Calculated properties

According to vdW-DF-cx, As2Se3 (space group C2/m) has an atomic volume of 23.5 A^3/atom. Experiment gives it a volume of 23.13 Å³/atom (diffraction). At the DFT-r2SCAN level, TiSi₂O₆ (space group C222, No. 21) (-2% equibiaxial strain in (001)) shows a theoretical electronic band gap of 4.53 eV. At the DFT (LDA) level, Ba₂VRuO₆ (space group P4/mmm, No. 123) (remark: doubtful) shows a net magnetization of 0.09 Bohr magnetons per atom. At the DFT (LDA) level, Hf₂S₂SeTe (space group Cm, No. 8) (shear strain of +2.25% between the [010] and [100] directions) shows an energy relative to the unstrained structure of 0.678 meV atom⁻¹ and a shear stress τ of 0.439 GPa. At the PET-MAD-S 1.6 (machine-learned potential) level, InBAsBi (space group R3m, No. 160) shows a lowest zone-centre optic mode frequency (negative when imaginary) of 55.19 cm⁻¹. According to PET-OMat-S+D3(BJ) (machine-learned potential), In₃GaAlSb₅ (space group Cm, No. 8) (+3% equibiaxial strain in (100)) has an atomic volume of 33.7 A^3/atom. According to DFT-r2SCAN, PtCo₂GaAl₂ (space group Cmmm, No. 65) has an electronic density of states at the Fermi level N(EF) of 0.295 states/eV per atom. According to DFT-PBEsol, WPO₅ (space group Pnma, No. 62) has a cell length a of 11.23 Å, a b-axis length of 5.323 Å, a lattice constant c of 6.642 Å, a ρ of 4.933 g/cc, a mean NN distance of 1.624 Å and a shortest W–X distance (X in the first shell) of 1.859 Å. Measurements on it find a = 11.188, b = 5.228, c = 6.558 Å (single crystal, single-crystal X-ray diffraction at room temperature, on the paper's own axes). According to vdW-DF-cx, MoCoSi₄ (space group R3̄m, No. 166) (remark: doubtful: it includes the strain energy of another functional's geometry) has a ΔHf of -0.25 eV per atom. At the HSE06+D3(BJ) level, GaAl₄P₄As (space group R3m, No. 160) (pressurized to 4 GPa) shows a theoretical electronic band gap of 1.99 eV. According to PET-OMat-S (machine-learned potential), CdHgZn₂S₄ (space group P1, No. 1) (P1-ordered, unlike-pair fraction 58%) has a GH of 23.65 GPa, an E_Hill of 62.55 GPa, a maximum zone-centre vibrational frequency of the computational cell of 306.2 cm⁻¹, a relative energy vs. the Cm ordering with 46% heteroatomic pairs of -14.01 meV atom⁻¹, a Poisson's ratio from the Hill-averaged bulk and shear moduli of 0.322 and a longitudinal wave speed cL in a polycrystal of 4.198 km/s. According to DFT-PBEsol, Zr2SSe3 (space group C2) has a mean bond length between the Zr site and its 4 nearest neighbours of 2.496 Å.